DFT results

## Mg3CdSSeTe2 (Cm), at 2 GPa
optB88-vdW results
calculated energy band gap: 1.61 eV

## WTi4C5 (I4/m)
r2SCAN meta-GGA results
resistivity ρ at 300 K: 26.6 μΩ-cm

## V2WSi6 (#21)
HSE06 hybrid DFT results
enthalpy of formation: -0.47 eV/atom

## NaBiHf2O6 (R3), +3% uniaxial strain along [11-20]
HSE06 hybrid DFT results
calculated energy band gap: 4.46 eV

## ZnGa2SiN4 (#121), on the lattice of ZnIn2SiN4
GW (G₀W₀@r2SCAN) results
calculated direct band gap: 2.803 eV

## Ba2LaRuO6 (#148), -1% uniaxial strain along [11-20]
HSE06 hybrid DFT results
remark: not the ground state
highest spin magnetic moment among all atomic sites: 1.886 Bohr magnetons
E(ε) − E(0): -0.060 meV/atom
stress along the uniaxial loading direction (positive for tension): -0.164 GPa
lab value: unstrained Ba2LaRuO6 (P-1): ordered moment = 1.96 μB (powder, for Ru, neutron diffraction)

## In4BSb5 (#160)
DFT (PBEsol) results
enthalpy of formation: 0.19 eV/atom

## ordered Sn0.4Si0.2Ge0.4 (#8)
r2SCAN meta-GGA results
density of states within about 0.2 eV of the Fermi energy: 0.026 states/eV per atom
GH: 40.09 GPa
Hill Young's modulus EH: 98.20 GPa
Hill-averaged Poisson ratio: 0.225
empirical Vickers hardness estimate: 6.053 GPa
longitudinal sound speed in the polycrystalline material: 4.706 km/s

## HfIrCu (#63)
r2SCAN meta-GGA results
D_calc: 14.96 g cm⁻³
nearest-neighbor distance averaged over all atoms: 2.615 Å
unit-cell parameter a: 4.193 Å
b: 9.087 Å
c-axis lattice parameter: 5.058 Å
⟨dNN⟩ (Hf site, 15-fold coordination): 3.027 Å

## ordered Cs0.5Rb0.5O (#20)
DFT-LDA results
remark: doubtful: it includes the strain energy of another functional's geometry
enthalpy of formation: -1.33 eV/atom

## YbPd2Si2 (#139)
MACE-MPA-0 (machine-learned potential) results
enthalpy of formation: -0.84 eV/atom

## CaPd7 (#225)
r2SCAN meta-GGA results
enthalpy of formation: -0.29 eV/atom

## NaTi2BiO6 (#146)
r2SCAN meta-GGA results
static k value: 78.6
lab value: Na0.5Bi0.5TiO3 (rhombohedral perovskite, R3c): static permittivity = 150 (ceramic, 10 K, IR and THz spectroscopy)

## PbBeZn2S4 (#156)
HSE06 hybrid DFT results
remark: without LO-TO splitting
ω_max(Γ): 533 cm⁻¹

## Cu2In (#15), +2.4% biaxial strain in the (010) plane
r2SCAN meta-GGA results
unit-cell parameter a: 8.298 Å
b: 4.699 Å
c-axis lattice parameter: 5.583 Å
D_calc: 8.861 g cm⁻³
nearest-neighbor distance averaged over all atoms: 2.665 Å
shortest bond length from In to its first coordination sphere: 2.665 Å

## CdHgZn6Te8 (P3m1)
DFT (PBEsol) results
bulk modulus B0: 47 GPa

## wurtzite ZnTe (P63mc), +0.75% biaxial strain in the (10-10) plane
r2SCAN+D3(BJ) results
E(ε) − E(0): 0.967 meV/atom
average in-plane normal stress (+ tensile, − compressive): 0.731 GPa

## NaRhSSe (#160)
N12 results
remark: without LO-TO splitting
ω_max(Γ): 296 cm⁻¹

## RbCrSe2 (#160)
DFT-LDA results
magnetic moment: 0.75 μB per atom

## SrAuLiSi2 (#119)
DFT (PBEsol) results
elastic stiffness c33: 138.4 GPa
elastic stiffness c44: 57.88 GPa
orientationally averaged unscreened plasma frequency: 4.740 eV
bare in-plane plasma frequency ωp,ab: 4.453 eV
unscreened plasma frequency along c: 5.267 eV
orientationally averaged ρλ figure of merit: 15.75 10⁻¹⁶ Ω m²

## Ru2NiAl3 (#164), at 5 GPa
HSE06 hybrid DFT results
remark: without LO-TO splitting
ω_max(Γ): 377 cm⁻¹

## ordered Cd0.2Zn0.8O (#160), +3% biaxial strain in the (0001) plane, other dimensions held
HSE06 hybrid DFT results
lowest zone-center optical phonon frequency (negative if imaginary): 48.40 cm⁻¹

## ordered Ta1.75Nb0.25Pt (#107)
optB88-vdW results
remark: doubtful: it includes the strain energy of another functional's geometry
enthalpy of formation: -0.43 eV/atom

## InSnF5 (#71), +0.75% biaxial strain in the (001) plane
r2SCAN meta-GGA results
lowest zone-center optical phonon frequency (negative if imaginary): 14.54 cm⁻¹
ε∞ (isotropic average): 2.563
direction-averaged n(0): 1.601

## B20-type RhGe
HSE06 hybrid DFT results
remark: doubtful: the average over energy may be far from the value at the Fermi level itself, and can even change the other way
density of states within about 0.2 eV of the Fermi energy: 0.151 states/eV per atom

## CdHg2STe2 (#21)
Stillinger-Weber (force field) results
remark: doubtful: it relaxed to a cell whose proportions differ from the given one's by over 8%
GH: 7.39 GPa
Hill Young's modulus EH: 20.87 GPa
Hill-averaged Poisson ratio: 0.412
longitudinal sound speed in the polycrystalline material: 2.526 km/s
S-wave velocity of the polycrystalline material: 0.977 km/s
Debye temperature from elastic constants: 107.8 K

## Ca2NbN3 (#15)
PET-OMat-S+D3(BJ) (machine-learned potential) results
GH: 51.02 GPa
Hill Young's modulus EH: 134.5 GPa
Hill-averaged Poisson ratio: 0.318
longitudinal sound speed in the polycrystalline material: 7.008 km/s
S-wave velocity of the polycrystalline material: 3.619 km/s
Debye temperature from elastic constants: 486.1 K

## GaAl3As3Sb (#160)
DFT (PBEsol) results
enthalpy of formation: -0.31 eV/atom

## bcc W, +0.75% uniaxial strain along [110]
spline MEAM (force field) results
E(ε) − E(0): 1.154 meV/atom
stress along the uniaxial loading direction (positive for tension): 3.034 GPa

## Bi2O2Se (I4/mmm), +1.5% uniaxial strain along [001]
DFT (PBEsol) results
lowest zone-center optical phonon frequency (negative if imaginary): 52.26 cm⁻¹
mean κ_lat (T = 300 K): 2.505 W/(m·K)
κL along the c axis at 300 K: 1.258 W/(m·K)
κl,avg (300 K, no isotope scattering): 2.518 W/(m·K)
lab value: unstrained Bi2O2Se (I4/mmm): thermal conductivity = 1 W/(m K) (polycrystal, 295 K, measured total); unstrained Bi2O2Se (I4/mmm): thermal conductivity = 0.92 W/(m K) (single crystal, along c, 300 K, frequency-domain thermoreflectance)

## ordered Ge0.6Si0.4 (#166)
PET-OMat-S (machine-learned potential) results
atomic volume: 22.3 Å³ per atom

## ZrFeRhGa (#216)
MACE-MPA-0 (machine-learned potential) results
longitudinal sound speed in the polycrystalline material: 5.307 km/s
S-wave velocity of the polycrystalline material: 2.710 km/s
Debye temperature from elastic constants: 366.0 K